With SCAN, we obtain for Ruddlesden-Popper Sr2TiO4 [I4/mmm, no. 139] a volume of 13 Å³/atom. In experiments on it, the volume is 13.58 Å³/atom (diffraction).
With DFT (r2SCAN), we obtain for hcp Os an elastic constant C33 of 891 GPa and an elastic constant C66 of 274 GPa. As measured, it has a C33 of 819.9 GPa (single crystal, 300 K) and a C66 of 268 GPa (single crystal).
With QSGW with the vertex, we obtain for Cs3Sb2Br9 [P-3m1, no. 164] (at the r2SCAN+rVV10 geometry) a calculated band gap of 3.5 eV. Experiment gives it an optical gap of 2.52 eV (powder, absorption edge).
With revPBE, we obtain for Th3P4-type La3S4 a net moment of 0.0 μB/atom.
Calculations on Ag8GeS6 [Pna21, no. 33] with B3LYP (remark: it relaxed far from the starting structure) yield an energy of formation of -0.3 eV/atom. Experimentally, it has a formation enthalpy of -0.214 eV/atom (298 K, EMF).
With CAM-B3LYP, we obtain for InPS4 [I-4, no. 82] (at the r²SCAN equilibrium geometry) a calculated band gap of 6.3 eV. In the lab, InPS4 (I-4) shows a band gap of 3.44 eV.
Calculations on Na2W2O7 [Cmce] with RPBE yield a volume of 16 Å³/atom. In the lab, it shows a volume of 14.36 Å³/atom (diffraction).
With MS2, we obtain for Mn3O4 [I41/amd, no. 141] a bulk modulus of 140 GPa. Experiment gives it a bulk modulus of 137 GPa (hausmannite, powder, isothermal, K' assumed 4, diamond anvil cell XRD).
Calculations on CrF2 [P21/c, no. 14] with AM05 yield a calculated least direct gap of 0.89 eV.
With optB86b-vdW, we obtain for Cu3Au-type PtCu3 a lattice constant a of 3.701 Å. Experimentally, it has a = 3.682 Å (ordered Cu3Au type).
With revPBE, we obtain for zircon-type YVO4 a lattice constant a of 7.248 Å and a lattice constant c of 6.346 Å. Experimentally, it has a = 7.119, c = 6.293 Å (zircon type, X-ray diffraction).
With revPBE+D3, we obtain for monoclinic GaTe (remark: the highest polar mode's) a TO phonon at Γ of 274 cm⁻¹.
Calculations on matlockite-type BaClF [P4/nmm, no. 129] with B3LYP yield a Debye temperature of 236 K.
With MS2, we obtain for Tl4CdI6 [P4/mnc, no. 128] a volume of 37 Å³/atom. As measured, it has a volume of 37.12 Å³/atom (diffraction).
Calculations on rhombohedral BiFeO3 with r²SCANh yield a spin moment of Fe of 3.88 μB. Experimentally, it has an ordered moment of 3.7 μB (perovskite, for Fe, neutron diffraction).
Calculations on thiospinel CuRh2S4 with OFR2 yield an energy of formation of -0.5 eV/atom.